DFT results

Ti2IrSi3 (P4/mmm)
functional: PET-OMat-S (machine-learned potential)
bulk modulus B0: 159 GPa

MoHfCN (P-6)
functional: BEEF-vdW
DOS near EF (about ±0.4 eV): 0.454 states/eV per atom

Ru6WTa (P4/mmm)
functional: BEEF-vdW
DOS near EF (about ±0.2 eV): 1.117 states/eV per atom

Au2Ti (I4/mmm)
functional: DFT-LDA
average volume per atom: 16.1 Å³ per atom
measured: volume 16.74 Å³/atom (diffraction)